DFT results

| formula | symmetry | case | experimental value | theory | theoretical minimum direct band gap [eV] |
|---|---|---|---|---|---|
| BaPbZr2O6 | Pmm2 | - | - | HSE06 | 5.050 |
| BiNaS2 | R-3m | +0.8% biaxial strain in the (0001) plane | BiNaS2 (alloy, Fm-3m): band gap = 1.4 eV (nanostructure, optical absorption) | HSE06@PBE | 2.212 |
| AsI2NaSr2 | P-6m2 | - | - | HSE06@PBE | 1.563 |
| N2SiZn | R3m | +1.5% biaxial strain in the (0001) plane | - | PBE0@PBE | 2.593 |
| GeO8Si2Sn | Cmm2 | - | - | LDA | 1.890 |
| Ge2Sc2Se5 | - | freestanding sheet, +1% biaxial strain in its plane | - | LDA | 0.787 |
| Nb2O5 | P2/m | - | Nb2O5 (orthorhombic, Pbam): band gap = 3.5 eV | HSE06@PBE | 4.307 |
| BC8 C | - | - | C (Fd-3m): smallest direct gap = 7.06 eV (extrapolated to 0 K, by spectroscopic ellipsometry, on type IIa diamond, or 7.14 eV by another analysis of the spectra) | AM05 | 2.253 |